Simulation summary

crystal	symmetry	system	method	V/N [Å3/atom]	expt.
IrB2	Pmmn, #59	-	DFT-PBEsol	9.4	-
A15 V3Ir	Pm-3n	-	DFT-PBEsol	13.2	volume = 13.70 Å³/atom (diffraction)
SrCd5O6	C2/m	-	DFT-HSE06	13.6	-
PbSnSeTe	Amm2	+1% biaxial strain in the (010) plane	rev-vdW-DF2	30.6	-
KScMnCl6	P312, #149	-	r2SCAN+rVV10	27.2	-
Sr3Lu4O9	R32	-	DFT-HSE06	15.4	-
Zn2Sn2BiP2As	C2	-	HISS	25.5	-
Ca2CuIn	P4/mmm, #123	-	r2SCAN-L	25.1	-
ThSi2-type YSi2	I4_1/amd, #141	-	rev-vdW-DF2	19.1	YSi2 (P6/mmm): volume = 17.53 Å³/atom (diffraction)
CaB2S4	Cccm, #66	-	DFT-r2SCAN	18.0	-
AgAlSe2	P-4m2	-	DFT-PBEsol	24.1	AgAlSe2 (I-42d): volume = 23.83 Å³/atom (diffraction)
MoO2	R3m, #160	-	SevenNet-0+D3(BJ) (machine-learned potential)	11.9	MoO2 (P21/c): volume = 10.83 Å³/atom (diffraction)
BN	F-43m	+1.2% uniaxial strain along [001]	PET-OMAD-S (machine-learned potential)	5.9	unstrained BN (F-43m): volume = 5.91 Å³/atom (diffraction)
NaBe4Sb3	R-3m	-	DFT-r2SCAN	20.3	-
β-SiC	-	ε_biax = +1.5% in the (110) plane	AM05	10.6	unstrained SiC (F-43m): volume = 10.35 Å³/atom (diffraction)
Al2NP	Cm, #8	ε_[100] = -1%, uniaxial	DFT-PBEsol	14.6	-
Al5P2As3	I-4m2	-1% biaxial strain in the (110) plane	DFT-PBEsol	21.6	-
Cu2HfP2	P-3m1	-	r2SCAN-L	15.3	-
ordered PbHg2Se1.5S1.5	P1, #1	-	PET-OMAD-S (machine-learned potential)	29.0	-
InBiO4	Cmmm, #65	-	DFT-HSE06	13.2	-
InGa6P7	R3m, #160	P = 2 GPa	DFT-r2SCAN	20.5	-
ZnNi2In	P6_3/mmc, #194	-	r2SCAN+rVV10	13.9	-
In2Al4N5P	P3m1, #156	-	DFT-r2SCAN	13.5	-
Ca2H2O2ClBr	P3m1, #156	-	AM05	16.5	-